Computed values

Calculations on rhombohedral ordered Sn$_{0.5}$Ge$_{0.5}$C$_{6}$ (space group #160) with PBEsol yield a ρ of 5.166 g cm⁻³, an average nearest-neighbour interatomic distance of 1.613 Å, a lattice parameter a of 2.674 Å, a unit-cell edge length c of 52.23 Å and an average distance from the C site to its 4 nearest neighbors of 1.693 Å. Calculations on WMoS2Se2 (space group P-6m2) (+1% uniaxial strain along [1-100]) with PBE+D3(BJ) (remark: doubtful) yield an ε(0) of 13.3. Calculations on monoclinic Ge1 Pd1 Pt1 Si1 (space group #6) (biaxially strained by +1.5% in the (001) plane) with PBEsol yield a maximum first-shell Si–neighbour separation r$_{max}$ of 2.964 Å and an out-of-plane strain ε$_{⊥}$ for the (001) orientation of -1.577 %. Calculations on cubic Ag2 Cd1 Li1 (space group #225) with PBE yield an atomic volume of 18.0 Å³ per atom. Calculations on hexagonal Al1 C6 (space group #191) with PET-OMat-S (machine-learned potential) (remark: doubtful: it relaxed to a cell whose proportions differ from the given one's by over 8%) yield a formation energy per atom of 0.25 eV per atom. With GFN1-xTB (tight binding), we obtain for Si5Ge7 (space group P3) an elastic stiffness constant C$_{44}$ of 29.36 GPa. Calculations on monoclinic ordered Zr$_{0.25}$Ti$_{0.75}$WSi$_{2}$ (space group #6) (uniaxial ε_[100] = +1.5%, ε$_{⊥}$ = 0) with PBE yield a magnetic moment of 0.01 μB/atom. Calculations on monoclinic ordered Sn$_{0.25}$Si$_{0.25}$Ge$_{0.5}$O$_{2}$ (space group #10) (sheared by +3.38% between the [001] and [010] axes) with rigid-ion Morse (force field) yield a lowest optical phonon frequency at Γ (imaginary shown as negative) of -113.7 cm^-1. Calculations on B2 YRh (space group Pm-3m) with PET-OMat-S (machine-learned potential) yield an atomic volume of 20.2 Å³ per atom. Measurements on it find a volume of 19.77 Å³/atom (diffraction). Calculations on monoclinic Al3 Ni1 Ru3 (space group #8) (at the lattice parameters of NiCu$_{3}$Al$_{3}$) with PBEsol yield a D(E) averaged from about 0.2 eV below to about 0.2 eV above E$_{F}$ of 0.683 states/eV per atom. With revPBE, we obtain for Tl2N2O3S3 (space group Pm) a formation energy per atom of -0.19 eV per atom. Calculations on trigonal Al2 Bi1 O6 Sc1 (space group #164) with MACE-MPA-0 (machine-learned potential) yield a modulus of rigidity (Hill average) of 70.35 GPa, an isotropic Young's modulus in the Voigt–Reuss–Hill (VRH) scheme of 184.8 GPa, an elastic stiffness constant C$_{11}$ of 214.2 GPa, an elastic stiffness constant C$_{12}$ of 123.6 GPa, an elastic stiffness constant C$_{13}$ of 134.4 GPa and an elastic stiffness constant C$_{33}$ of 288.7 GPa.